DFT results

formula; space group; case; method; result; lab value
HfTiS4; P2/m, #10; 2D form, 2 monolayers; optB88-vdW; ionization potential (IP) 6.37 eV; -
Zn3SSe2; P3m1, #156; -; PET-MAD-S 1.6+D3(BJ) (machine-learned potential); formation energy from the elements -0.91 eV/atom; -
MgZnSSe; P3m1, #156; -; PBE; formation energy from the elements -1.07 eV/atom; -
GeSb2SeTe3; -; 2D form; PBEsol; "a 4.136 angstrom; thickness d from the bottommost to the topmost atom 10.65 angstrom"; -
AgPd2AuSn2; P-3m1; (10-10) surface, 8.0 Å film; LDA; theoretical Eg 0.00 eV; -
LaGa2; P6/mmm, #191; -; PBEsol; "electronic density of states near the Fermi level (within about 0.2 eV) 0.555 states/eV per atom; mean magnitude of the group velocity on the Fermi surface 4.565 10⁵ m/s"; -
calcium diantimonide(010); P21/m, #11; d_slab = 8.6 Å; PW91; theoretical Eg 0.00 eV; bulk CaSb2 (P21/m): band gap 0 eV (a metal, no gap)
calcium boride(110); Pm-3m, #221; d_slab = 14.7 Å; PBE; vacuum work function 5.08 eV; CaB6 (Pm-3m): work function 2.9 eV (thermionic)
w-indium mononitride(11-20); -; d_slab = 8.8 Å; PBEsol; ionization potential (IP) 5.39 eV; -
cubic cadmium(II) sulfide(110); F-43m, #216; d_slab = 8.4 Å; HSE06@PBE; ionization potential (IP) 6.68 eV; CdS (phase not stated): ionisation energy 6.7 eV (single crystal, (110) face, 1x1 surface)
TaW6(010); Fmmm, #69; d_slab = 11.2 Å; PBEsol; theoretical Eg 0.00 eV; -
delafossite CuInO2; R-3m; neutral In-on-Cu antisite, 28-atom cell; r2SCAN; "average outward movement of the atoms coordinating the defect site 0.123 angstrom; maximum host-atom displacement 0.216 angstrom"; -